EuCo4P3 (space group P4/mmm), on the lattice of EuCu4P3 by PBEsol => aggregate shear-wave velocity VS 2.778 km s⁻¹, ΘD (elastic) 374.7 K
cesium thorium iodide (Cs2ThI6) (space group Fm-3m, no. 225) by r2SCAN (remark: doubtful) => hole effective mass (harmonic mean over directions) 1.080 m0
C16H10HgN4S4 (space group C2, no. 5), -2.4% biaxial strain in the (001) plane, other dimensions held by PET-OMAD-S+D3(BJ) (machine-learned potential) => elastic strain energy 1.275 meV per atom, average in-plane stress (tensile positive) -0.822 GPa
vanadium selenide (V5Se2) (space group I4/mmm, no. 139) by rVV10 => second-order elastic constant C33 89.19 GPa, second-order elastic constant C44 10.52 GPa, Voigt-Reuss-Hill Poisson ratio ν_VRH 0.324
stannite CZGeSe (space group I-42m, no. 121) by PBE0-1/3 => computed energy gap 2.22 eV; vs measured: Cu2ZnGeSe4 (phase not stated): band gap 1.6 eV (direct)
ordered Ga0.25Sc0.75N (space group Imm2, no. 44) by SevenNet-l3i5 (machine-learned potential) => average volume per atom 13.0 Å³/atom
C10H15N3S8 (space group P1, no. 1) by RS-DDH => computed energy gap 3.55 eV
Mn-Co-Pd-Au compound MnCoPdAu6 (space group Cm, no. 8) by r2SCAN => average DOS within approximately ±0.2 eV of the Fermi level 0.318 states/eV per atom, spin polarization near the Fermi level -14.76 %, maximum local spin moment 4.377 Bohr magnetons
YLuAu2In4 (space group Amm2) by MACE-MPA-0 (machine-learned potential) => lowest optical phonon frequency at Γ (imaginary shown as negative) 39.79 1/cm
strontium gold nitride (Sr8AuN4) (space group R-3m, no. 166) by r2SCAN => formation energy from the elements -0.74 eV atom⁻¹
Sr4TiGeO8 (space group Cmmm), on the lattice of Sr4SiGeO8 by HSE06 => computed lowest direct bandgap 4.861 eV
Co-Rh compound Co4Rh (space group I4/m, no. 87), at 16 GPa by r2SCAN => average DOS within approximately ±0.2 eV of the Fermi level 0.840 states/eV per atom, spin polarization near the Fermi level -68.17 %, maximum local spin moment 1.916 Bohr magnetons
SnMoSe4 (space group Cm) by PBEsol+DMFT => highest long-lived on-site d-electron moment in the paramagnetic (PM) phase 0.169 Bohr magnetons, largest instantaneous d-electron local moment 1.803 Bohr magnetons, quasiparticle mass renormalization 1.089
Ti3Mo (space group Cmcm) by r2SCAN => formation energy from the elements -0.02 eV atom⁻¹
Pb2SiGe2 (space group Cm, no. 8), -2% uniaxial strain along [100] by PBEsol => elastic strain energy 2.682 meV per atom, σ (uniaxial, tension positive) -1.445 GPa
indium chromium sulfide (InCr5S8) (space group C2/m, no. 12) by MACE-MPA-0 (machine-learned potential) => shear modulus (VRH average) 27.20 GPa, VRH Young's modulus 68.97 GPa, Voigt-Reuss-Hill Poisson ratio ν_VRH 0.268, speed of sound (longitudinal, polycrystalline) 4.685 km s⁻¹, aggregate shear-wave velocity VS 2.638 km s⁻¹, ΘD (elastic) 326.6 K
InF3 (indium trifluoride) (space group R-3c, no. 167), -3% biaxial strain in the (0001) plane by PBE0@PBE => computed lowest direct bandgap 7.190 eV; vs measured: unstrained InF3 (R-3c): band gap 8.2 eV
Rb2Si3Te5 (space group C2/m, no. 12) by PBEsol => average volume per atom 33.8 Å³/atom
Nb-Fe compound Nb8Fe (space group Fmmm, no. 69) by GFN1-xTB (tight binding) => bulk modulus 106 GPa
Ag-Pt-Cu-Al compound Ag2PtCu4Al3 (space group P3m1, no. 156) by PBEsol => average volume per atom 15.5 Å³/atom
CsRbH2 (space group P4/mmm), -1.2% biaxial strain in the (110) plane by GW (G0W0@PBE) => computed energy gap 4.50 eV
Ga7N2P5 (space group I-4m2, no. 119) by PBEsol => hole effective mass (harmonic mean over directions) 0.170 m0, median of the energy distribution of optical transitions 4.605 eV
C2ClNO (space group P-1), at 1.5 GPa by HSE06+D3 => average volume per atom 16.1 Å³/atom
calcium palladium phosphide (CaPdP) (space group P63/mmc, no. 194), on the lattice of SrPdP by PBEsol => second-order elastic constant C33 77.44 GPa, second-order elastic constant C44 19.14 GPa, Voigt-Reuss-Hill Poisson ratio ν_VRH 0.298, speed of sound (longitudinal, polycrystalline) 4.621 km s⁻¹, aggregate shear-wave velocity VS 2.480 km s⁻¹, ΘD (elastic) 296.7 K
MoPd5Si4 (space group P4/mmm) by MS-B86bl => average volume per atom 14.0 Å³/atom
SnTe (space group Pm-3m) by MS2 => average volume per atom 27.1 Å³/atom; vs measured: SnTe (Fm-3m): volume 31.45 Å³/atom (diffraction)
UPt4B (space group P6/mmm), +1% biaxial strain in the (11-20) plane by PBEsol => average volume per atom 16.0 Å³/atom
chromium titanium niobium nitride (CrTi2NbN4) (space group I-4m2, no. 119) by PBEsol => formation energy from the elements -1.42 eV atom⁻¹
lanthanum zirconium nitride (LaZrN2) (space group P4/mmm, no. 123) by HSE12 => computed energy gap 0.00 eV
tin bismuth sulfide (SnBi4S7) (space group Cm, no. 8), -1.5% uniaxial strain along [100] by r2SCAN => hole effective mass (harmonic mean over directions) 0.402 m0, elastic strain energy 0.669 meV per atom, σ (uniaxial, tension positive) -0.506 GPa
L12 Ni3Sn, +2.4% uniaxial strain along [001], other dimensions held by PBEsol (remark: doubtful: the average over energy may be far from the value at the Fermi level itself, and can even change the other way) => average DOS within approximately ±0.2 eV of the Fermi level 0.717 states/eV per atom
hafnium zirconium molybdenum silicide (HfZrMo2Si2) (space group Pmn21, no. 31) by PBEsol => average volume per atom 16.3 Å³/atom